DFT results

## strontium ruthenium hafnium oxide SrRu2HfO6 [R32], on the lattice of SrAl2HfO6
DFT (LDA) results
density of states within about 0.2 eV of the Fermi level: 0.743 states/eV per atom
largest spin moment on one atom: 0.000 μB

## SrCaSn2O6 [P4/mmm]
PW91 results
mean electron effective mass: 0.22 electron masses

## NaLaI4 [Pmc21]
SCAN results
remark: doubtful: it includes the strain energy of another functional's geometry
formation energy: -1.75 eV per atom

## CdBrI, freestanding sheet, +1.6% biaxial strain in its plane
PET-OMat-S (machine-learned potential) results
energy relative to the unstrained cell: 2.586 meV/atom
mean in-plane stress, positive in tension: 0.488 N/m

## gallium aluminum nitride Ga3AlN4 [P-43m], +0.5% uniaxial strain along [111]
HSE06@PBE results
calculated band gap: 3.61 eV
experimental value: Al0.25Ga0.75N (alloy): optical gap 4.2 eV (film, nanostructure, 10 K, approximate absorption edge, waveguide layer in GaN quantum dot heterostructure, photoluminescence excitation)

## actinium bromide AcBr3 [P6_3/m]
WC results
calculated smallest direct gap: 4.007 eV

## Al-Nb compound Al2Nb [P6/mmm]
DFT-r2SCAN results
density of states within about 0.2 eV of the Fermi level: 0.585 states/eV per atom
mean Fermi velocity: 4.379 10⁵ m/s

## barium yttrium indium selenide Ba2YInSe5 [Cmc2_1]
DFT-PBE results
calculated band gap: 1.21 eV
experimental value: band gap 2.31 eV (powder, diffuse reflectance)